Computed values

We ran PBE0@PBE on a sheet of SnSSe (P3m1, #156) (1 layer) (remark: doubtful) and found that its electron affinity is 4.86 eV.
When 2H-aluminium phosphide is calculated with HSE06@PBE, the computed direct band gap is 3.223 eV. Experiment gives AlP (F-43m) a smallest direct gap of 3.62 eV.
When GaAl4P4As (R3m, #160) is calculated with DFT-PBEsol, the lowest ω_opt(Γ) (< 0 if imaginary) is 55.81 cm^-1.
We ran DFT-PBEsol on Al_{Zn} in InGaZnO4 (IGZO) (R3m, #160) (1 in 4) and found that its substitutional energy is -2.80 eV.
We ran DFT-PBE on the (100) surface of CdHg4S5 (I-4m2) (4.2 Å film) and found that its surface formation energy is 0.14 J m-2.
When scheelite-type barium tungstate (I41/a, #88) is calculated with DFT-PBE, the lattice parameter a is 5.714 Å, the unit cell dimension c is 12.94 Å, the D_calc is 6.059 g/cc, the mean NN distance is 1.969 Å and the separation of the closest pair of atoms is 1.805 Å. As measured, it has a = 5.604, c = 12.708 Å (X-ray powder diffraction) and a density of 6.4 g/cm³ (tetragonal).
When a CuAl3(111) slab (Pm-3m, #221) (9.0 Å film) is calculated with DFT (r2SCAN), the D(E) averaged from about 0.2 eV below to about 0.2 eV above EF is 0.353 states/eV per atom.
We ran DFT-PBE on neutral Pt_{Ge} in TiPtGe (R3m, #160) (under -0.5% of biaxial strain in the (111) plane, 24-atom cell, from the pure elements) (remark: doubtful: it includes the strain energy of another functional's geometry) and found that its energy of formation is 2.27 eV.
When SnBiSbTe4 (C2/m) is calculated with PET-MAD-S 1.6 (machine-learned potential), the volume per atom is 32.4 Å³ per atom.
When neutral V_{Ge} in TiSnGe2O8 (Cmmm, #65) (24-atom cell) is calculated with DFT-PBEsol (remark: doubtful: the moment doesn't fit the electron count, so bands are partly filled on this k-mesh), the net spin magnetization integrated over the cell is 2.547 μ_B and the largest atomic spin magnetic moment is 0.511 μ_B.
We ran DFT-PBE on BaMn2As2 (I4/mmm) (remark: not the ground state) and found that its magnetization M is 0.81 Bohr magnetons per atom.
When a sheet of NbSe2 (niobium diselenide) (R-3m, #166) (4 layers) is calculated with optB88-vdW, the computed VBM–CBM gap is 0.00 eV. When bulk NbSe2 (P63/mmc) is measured, the band gap is 0 eV (a metal, no gap).